Cu2MgTiS2Se2 [Fmm2, orthorhombic] by r2SCAN+rVV10 => hole mass (harmonic mean over directions) 0.942 m_e
ZrNbW4 [F-43m, cubic] by HISS => density of states within about 0.2 eV of the Fermi level 0.339 states/eV per atom
Hf3Se2S3Te [P1, triclinic] by r2SCAN+rVV10 => calculated band gap 0.78 eV
MoVS2Se2 [P3m1, trigonal], at 1 GPa by BEEF-vdW => net moment 0.15 μB/atom
ScY2LuO6 [P3m1, trigonal] by PBEsol => elastic constant C13 106.0 GPa, elastic constant C33 186.2 GPa, elastic constant C44 85.37 GPa, Poisson's ratio (Hill average) 0.397, longitudinal speed of sound in a polycrystal 5.553 km/s, transverse speed of sound in a polycrystal 2.299 km/s
PbAl2Si2O8 [P-3, trigonal] by r²SCAN => lowest optical phonon at the zone centre (negative if imaginary) 63.63 cm⁻¹
CeMnSi [P4/nmm, tetragonal] by HSE06 => volume 18.1 Å³/atom
Fe2Pt3Ni [C2/m, monoclinic] by PBEsol => volume 13.3 Å³/atom
ZnHgSe2 [P3m1] by HSE06 => calculated band gap 0.65 eV
In3GaAlN5 [R3m, rhombohedral], (10-10) in-plane biaxial strain of -3% by r²SCAN => calculated band gap 0.59 eV
CsNdO2 [R-3m, rhombohedral], at 4 GPa by PBE0-1/3 => largest spin moment on one atom 2.852 μB
KMgPCl6 [P312, trigonal] by r²SCAN => density 2.076 g/cm³, mean distance to the nearest neighbour 2.517 Å, lattice constant a 6.387 Å, lattice constant c 6.953 Å, mean distance from the P site to its 6 nearest neighbours 2.431 Å
ScLa2Y [P4/mmm, tetragonal] by HSE06 (remark: doubtful: the cell is unstable against strain in DFT) => shear modulus (Hill average) 24.32 GPa, Young's modulus (Hill average) 59.51 GPa, elastic constant C11 81.60 GPa, elastic constant C12 -2.10 GPa, elastic constant C13 28.43 GPa, elastic constant C33 50.38 GPa
Ba2LaRuO6 [P-1], at 4 GPa by PBEsol (remark: not the ground state) => largest spin moment on one atom 1.650 μB; vs experiment: Ba2LaRuO6 (P-1) at ambient pressure: ordered moment 1.96 μB (powder, for Ru, neutron diffraction)
Pd2Au2Zn [I4/mmm] by HSE06 (remark: doubtful: it includes the strain energy of another functional's geometry) => energy of formation -0.40 eV/atom
AgInSn2 [Pmm2, orthorhombic] by r²SCAN => energy of formation 0.15 eV/atom